DFT results

[AM05] Ti6AgTe2 in P-62m: E_f = -0.30 eV/atom
[DFT-HSE06] AlB2P2Sb in P3m1: m_e* = 0.35 m_0
[DFT-r2SCAN] BaScCu2Ge2 in P-3m1: density of states within about 0.2 eV of the Fermi energy = 0.370 states/eV per atom, direction-averaged ω_p = 3.222 eV, in-plane Drude plasma frequency = 3.524 eV, c-axis Drude plasma frequency = 2.512 eV, (ρλ)_avg over directions = 25.09 10⁻¹⁶ Ω m², ab-plane ρ × λ = 22.25 10⁻¹⁶ Ω m²
[DFT-r2SCAN] TiIr2In in I4/mmm: basal-plane resistivity due to electron-phonon scattering at room temperature = 41.48 μΩ·cm, phonon-limited resistivity along the c axis at room temperature = 4.829 μΩ·cm, electron-phonon interaction constant lambda = 0.223, electron mean free path (EMFP) at room temperature = 15.06 nm
[DFT-HSE06] beta-Ge3N4 in P63/m: calculated energy band gap = 3.71 eV
[BLYP] LaPbSbO6 in P312, external pressure of 5 GPa (remark: without LO-TO splitting): highest Γ-point phonon frequency = 623 1/cm
[DFT-HSE06] AgAuAl2O4 in P-6m2, uniaxial [0001] strain of +3%, laterally clamped: calculated energy band gap = 1.30 eV
[DFT-HSE06] MgZnO2 in P4/mmm, +3% uniaxial strain along [110], other dimensions held: calculated smallest valence-to-conduction band gap at the same k-point = 4.201 eV; vs experiment: MgZnO2 (alloy, P63mc): band gap 4.5 eV (film)
[DFT-PBEsol] LaPt2Cd2 in I4/mmm: bulk modulus K = 107 GPa
[DFT-r2SCAN] rock-salt SrO in Fm-3m, +2.25% uniaxial strain along [001]: calculated energy band gap = 3.70 eV; vs experiment: unstrained SrO (Fm-3m): band gap 5.7 eV
[DFT-r2SCAN] ordered AlP0.5Sb0.5 in P3m1, -1.5% [11-20] uniaxial strain: E(ε) − E(0) = 1.899 meV per atom, stress along the uniaxial loading direction (positive for tension) = -1.641 GPa
[SevenNet-l3i5+D3(BJ) (machine-learned potential)] CaAl2O4 in Fd-3m: cell volume per atom = 10.9 Å³/atom; vs experiment: CaAl2O4 (P21/c): volume 12.73 Å³/atom (diffraction)
[DFT (LDA)] PtPdZn in I4mm: density of states within about 0.2 eV of the Fermi energy = 0.366 states/eV per atom, ⟨v_F⟩ = 8.227 10⁵ m/s
[DFT-HSE06] K2GaInO4 in P2/m: calculated energy band gap = 3.99 eV
[DFT (LDA)] Cd6SSeTe4 in P3m1: E_f = -0.32 eV/atom
[HSEsol] MgGaBi in F-43m: m_e* = 0.13 m_0
[BEEF-vdW] YScCu2Ge2 in P3m1, at the lattice parameters of YScAu2Ge2: density of states within about 0.2 eV of the Fermi energy = 0.207 states/eV per atom
[r²SCAN+D3(BJ)] Ba2CaTa2O8 in R-3m: one-third of the trace of the high-frequency dielectric tensor = 3.452, long-wavelength refractive index n_∞ averaged over polarisation directions = 1.858, Δn (n_e − n_o) = 0.057
[GW (G0W0@r²SCAN)] 3R-silver indium oxide, +1.2% [1-100] uniaxial strain: calculated smallest valence-to-conduction band gap at the same k-point = 2.502 eV; vs experiment: unstrained AgInO2 (3-layer polytype, R-3m): smallest direct gap 3.0 eV (powder, diffuse reflectance)
[DFT-HSE06] Cs2CrF5 in P4/mmm: E_f = -3.04 eV/atom
[DFT-HSE06] GaAl2N3 in P3m1, biaxial ε_∥ = -2%, (0001) plane: calculated smallest valence-to-conduction band gap at the same k-point = 4.465 eV; vs experiment: GaAl2N3 (alloy, P63mc): band gap 4.87 eV (film, optical transmittance and reflectance)
[PET-OMat-S (machine-learned potential)] tetragonal monostrontium ruthenate in I4/mcm, biaxial ε_∥ = -1%, (110) plane: E(ε) − E(0) = 2.695 meV per atom, average of the two in-plane principal stresses (tension taken as positive) = -3.344 GPa
[DFT-HSE06] Ir2Cu2Ni in R-3m: cell volume per atom = 13.0 Å³/atom
[DFT-r2SCAN] Mg3CdTeS3 in R3m, -1% uniaxial strain along [11-20]: E(ε) − E(0) = 0.407 meV per atom, stress along the uniaxial loading direction (positive for tension) = -0.510 GPa